First-principles data

[PBEsol] rhombohedral Ge2 Si1 Sn1(112̄0) slab (R3m), 8.2 Å film, hydrogen-capped: EA = 3.52 eV
[rev-vdW-DF2] β-GaS (P6₃/mmc), sheet, 2 layers: EA = 4.13 eV
[HSE06@PBE] Mo1 S8 W3, sheet: EA = 3.54 eV
[r²SCAN+D3(BJ)] rhombohedral Bi2 Mn1 Te4 (R3̄m), sheet, 2 layers: EA = 3.99 eV
[LDA] 2H-WS2 (P63/mmc), sheet, 3 layers: EA = 4.28 eV [measured: WS2 (R3m): electron affinity 3.62 eV (film, 1 layer, inverse photoemission with UPS)]
[PBE] rhombohedral Na2 Nb1 O6 Ta1(112̄0) slab (R3̄), 11.0 Å film: EA = 3.75 eV
[PBE] Ba1 O2 Sr1, (11-20) film, about 8 Å thick ({110} on the underlying cubic axes), with Pb for the outermost Ba: EA = 1.35 eV
[PBE] ZnTe, (110) film, about 9 Å thick, with S for the outermost Te: EA = 4.38 eV
[HSE06@PBE] monoclinic Al1 Ga1 Li2 O4(010) slab (C2/m), 5.7 Å film: EA = 2.72 eV
[PW91] chalcopyrite ZnSnAs2 (I-42d), (110) surface, 4.1 Å film: EA = 4.08 eV
[HSE06@PBE] Bi2 S1 Sb2 Se5, sheet: EA = 4.88 eV
[PBEsol] monoclinic Ge1 N4 Si2(010) slab (P2₁/m), 5.9 Å film: EA = 4.64 eV